| crystal | space group | functional | remark | energy of formation [eV per atom] | measured |
|---|---|---|---|---|---|
| Ba₃HfO₉Pb₂ | P4/mmm | GGA-PBE | - | -2.23 | - |
| rock-salt NbC | Fm-3m | r²SCAN | doubtful: it includes the strain energy of another functional's geometry | -0.70 | formation enthalpy -141 kJ/mol, or -0.731 eV per atom |
| CeIr₅ | P6/mmm | MACE-MPA-0 (machine-learned potential) | - | -0.35 | - |
| CsGaOS | Pmm2 | GGA-PBE | - | -1.11 | - |